Calculated properties

Zr2TiSiO8 in Imm2
functional: rigid-ion Morse (force field)
lowest q = 0 optical phonon frequency ν_opt (minus sign if imaginary): -167.4 cm-1

BaZnO2 in Cmcm
functional: GGA-PBEsol
formation energy from the elements: -2.10 eV atom⁻¹

CdIn2Se2Te2 in C2
functional: r²SCAN
directionally averaged hole effective mass (harmonic mean): 0.260 mₑ
maximum zone-centre phonon frequency ω_max of the modelled cell: 198.1 cm-1

Nb2WMo4 in R3m
functional: r²SCAN
volume: 16.2 Å3/atom

Hf4PtPd in P4/mmm
functional: PET-OMAD-S (machine-learned potential)
volume: 18.9 Å3/atom

CaZnPH in R-3m
functional: GGA-PBEsol
CBM effective mass: 0.42 mₑ

ordered NaAlS0.5Te0.5Se in C2
functional: MS2
remark: doubtful: it includes the strain energy of another functional's geometry
formation energy from the elements: -1.10 eV atom⁻¹

Mg3PdZn2 in P4/mmm
functional: GGA-PBEsol
ρλ along the c-axis: 12.22 10⁻¹⁶ Ω m²

Pt2Si in I4/mmm, [110], [001] shear strain component = +1.8%
functional: r²SCAN
remark: without LO-TO splitting
top zone-centre optical mode: 340 cm-1

HfNb2TaC4 in Pmmm
functional: DFT-LDA
remark: doubtful: it includes the strain energy of another functional's geometry
formation energy from the elements: -0.75 eV atom⁻¹

ordered SrMgSi0.5Ge0.5 in P4mm, -1.5% [110] uniaxial strain
functional: HSE
lowest q = 0 optical phonon frequency ν_opt (minus sign if imaginary): 94.62 cm-1

Cd3HgSTe3 in Pm
functional: r2SCANh
volume: 32.4 Å3/atom

Ca3Ag2Cu in Cmmm
functional: r²SCAN
resistivity ρ at 300 K: 13.1 μΩ·cm

LiAuTe in F-43m
functional: DFT-LDA
bulk modulus K: 68 GPa

ZrRu3C in Pm-3m
functional: optB86b-vdW
lowest q = 0 optical phonon frequency ν_opt (minus sign if imaginary): 160.6 cm-1

SbAlO2S in P4mm
functional: MACE-MPA-0 (machine-learned potential)
lowest q = 0 optical phonon frequency ν_opt (minus sign if imaginary): -65.84 cm-1

tetragonal zircon BiVO4, +0.8% [100] uniaxial strain
functional: MACE-MPA-0 (machine-learned potential)
remark: without LO-TO splitting
top zone-centre optical mode: 861 cm-1
lab value: unstrained BiVO4 (I41/amd): highest zone-centre phonon = 858 cm⁻¹ (Raman)

AlGa3Se8 in P1
functional: PET-OMat-S+D3(BJ) (machine-learned potential)
formation energy from the elements: -0.44 eV atom⁻¹

Ga4Al2Sb3P3 in P3m1
functional: DFT-LDA
computed band-gap energy: 0.00 eV

HfZr2S3Se3 in P3m1
functional: r2SCAN+rVV10
volume: 24.1 Å3/atom

ordered In0.8Ga0.2P in I-4
functional: optB86b-vdW
remark: doubtful: it includes the strain energy of another functional's geometry
formation energy from the elements: -0.23 eV atom⁻¹

CaS3 in Aea2
functional: PBEsol+D3(BJ)
computed min. direct gap: 0.579 eV

Ti3C in R-3c
functional: optB88-vdW
near-Fermi-level density of states (DOS, window half-width ≈ 0.2 eV): 0.892 states/eV per atom

TaVIr2 in I-4m2, constrained to the TaCoIr2 lattice
functional: r²SCAN
near-Fermi-level density of states (DOS, window half-width ≈ 0.2 eV): 0.785 states/eV per atom
mean Fermi velocity ⟨v_F⟩: 3.567 10⁵ m/s